Computed values

formula; symmetry; system; method; remark; result; lab value
Co6PtPd; P4/mmm; +2.4% uniaxial strain along [110]; DFT (PBEsol); -; "D(E) averaged from about 0.2 eV below to about 0.2 eV above EF 1.168 states/eV per atom; spin polarisation of the electronic states near the Fermi level -71.61 %; max. atomic spin moment ms 1.783 Bohr magnetons; axial stress under uniaxial loading (tensile positive) 6.387 GPa"; -
CaYCu2Ga4; Amm2; -; MS0; -; D(E) averaged from about 0.2 eV below to about 0.2 eV above EF 0.292 states/eV per atom; -
NiPt; Amm2, no. 38; -0.5% uniaxial strain along [001]; DFT (PBEsol); -; "D(E) averaged from about 0.2 eV below to about 0.2 eV above EF 1.654 states/eV per atom; spin polarisation of the electronic states near the Fermi level -62.28 %; max. atomic spin moment ms 0.787 Bohr magnetons; strain energy 0.211 meV/atom; axial stress under uniaxial loading (tensile positive) -1.137 GPa"; unstrained Ni0.5Pt0.5 (alloy, Fm-3m): ordered moment = 0.28 μB (for Ni, magnetic diffuse neutron scattering)
EuNi; Cmcm, no. 63; -; DFT (PBEsol); doubtful: the average over energy may be far from the value at the Fermi level itself, and can even change the other way; D(E) averaged from about 0.2 eV below to about 0.2 eV above EF 3.817 states/eV per atom; -
SrRuO3; P6_3mc, no. 186; -; WC; -; D(E) averaged from about 0.2 eV below to about 0.2 eV above EF 0.660 states/eV per atom; -
A15 Cr3Pt; Pm-3n; +2.25% biaxial strain in the (111) plane; WC; -; D(E) averaged from about 0.2 eV below to about 0.2 eV above EF 1.489 states/eV per atom; -
1T-PdSe2; -; started as octahedral (1T); HSE06+D3(BJ); -; "D(E) averaged from about 0.2 eV below to about 0.2 eV above EF 0.289 states/eV per atom; average Fermi velocity 6.298 10⁵ m/s; relative total energy (Pnnm phase taken as zero) -54.43 meV/atom"; -
MoPt2Cu; I4/mmm, no. 139; -; r2SCAN-L; -; "D(E) averaged from about 0.2 eV below to about 0.2 eV above EF 0.815 states/eV per atom; average Fermi velocity 3.065 10⁵ m/s"; -
Hf3S5Te; P3m1; -; r2SCAN+D3(BJ); -; D(E) averaged from about 0.2 eV below to about 0.2 eV above EF 0.190 states/eV per atom; -
NiAs-type ScTe; -; -2.4% uniaxial strain along [11-20]; PBEsol+SOC; -; "D(E) averaged from about 0.2 eV below to about 0.2 eV above EF 0.845 states/eV per atom; average Fermi velocity 2.955 10⁵ m/s"; -
MnSn2; I4/mcm; +2.4% uniaxial strain along [001]; SCAN; -; "D(E) averaged from about 0.2 eV below to about 0.2 eV above EF 0.476 states/eV per atom; spin polarisation of the electronic states near the Fermi level -13.19 %; max. atomic spin moment ms 2.740 Bohr magnetons"; unstrained MnSn2 (I4/mcm): ordered moment = 2.33 μB (for Mn)
LiNi2Al; P4/mmm, no. 123; on the lattice of MgNi2Al; DFT-LDA; -; "D(E) averaged from about 0.2 eV below to about 0.2 eV above EF 0.459 states/eV per atom; average Fermi velocity 4.939 10⁵ m/s"; -
Au5NiSb; P4/mmm, no. 123; on the lattice of Au5NiAs; LAK; -; D(E) averaged from about 0.2 eV below to about 0.2 eV above EF 0.446 states/eV per atom; -
Ni2Co3Ru5; Amm2, no. 38; Amm2 order with 30% unlike pairs; r2SCAN meta-GGA; -; "D(E) averaged from about 0.2 eV below to about 0.2 eV above EF 0.989 states/eV per atom; spin polarisation of the electronic states near the Fermi level -22.15 %; max. atomic spin moment ms 1.992 Bohr magnetons"; -
Pt3Ag2Cu2; C2/m, no. 12; on the lattice of Co3Ag2Cu2; SOGGA; -; D(E) averaged from about 0.2 eV below to about 0.2 eV above EF 0.492 states/eV per atom; -
ScRhIn5; P4/mmm, no. 123; +1% uniaxial strain along [100]; v2-sregTM; -; D(E) averaged from about 0.2 eV below to about 0.2 eV above EF 0.330 states/eV per atom; -
CsCl-type InSe; Pm-3m; -; DFT (PBEsol); -; "D(E) averaged from about 0.2 eV below to about 0.2 eV above EF 0.405 states/eV per atom; average Fermi velocity 7.694 10⁵ m/s"; -
TaCu; Pm-3m; -; DFT-LDA; -; "D(E) averaged from about 0.2 eV below to about 0.2 eV above EF 0.505 states/eV per atom; average Fermi velocity 3.799 10⁵ m/s; G_Hill 35.51 GPa; Hill-averaged Young's modulus 101.0 GPa; elastic tensor component C11 233.0 GPa; elastic tensor component C12 211.1 GPa"; -
Nb3WCo2Si4; C2, no. 5; -; HSE06 hybrid DFT; -; D(E) averaged from about 0.2 eV below to about 0.2 eV above EF 0.355 states/eV per atom; -
RuRhPtAl; F-43m, no. 216; on the lattice of RuCoPtAl; DFT (PBEsol); -; "D(E) averaged from about 0.2 eV below to about 0.2 eV above EF 1.333 states/eV per atom; average Fermi velocity 2.311 10⁵ m/s"; -
PdNb2Se6; C2/m, no. 12; +1.5% biaxial strain in the (100) plane, other dimensions held; rev-vdW-DF2; -; "D(E) averaged from about 0.2 eV below to about 0.2 eV above EF 0.566 states/eV per atom; strain energy 3.179 meV/atom; half-trace of the in-plane stress tensor (compression negative) 1.655 GPa"; -
Ni2CuIn2; P-3m1, no. 164; +1.5% biaxial strain in the (0001) plane; optB88-vdW; -; D(E) averaged from about 0.2 eV below to about 0.2 eV above EF 0.565 states/eV per atom; -
ZrTi4Ir; C2/m, no. 12; +0.75% biaxial strain in the (001) plane; BEEF-vdW; -; "D(E) averaged from about 0.2 eV below to about 0.2 eV above EF 1.243 states/eV per atom; strain energy 0.958 meV/atom; half-trace of the in-plane stress tensor (compression negative) 1.591 GPa"; -
Ga5NAs3Sb; R3m; -; r2SCAN meta-GGA; -; D(E) averaged from about 0.2 eV below to about 0.2 eV above EF 0.073 states/eV per atom; -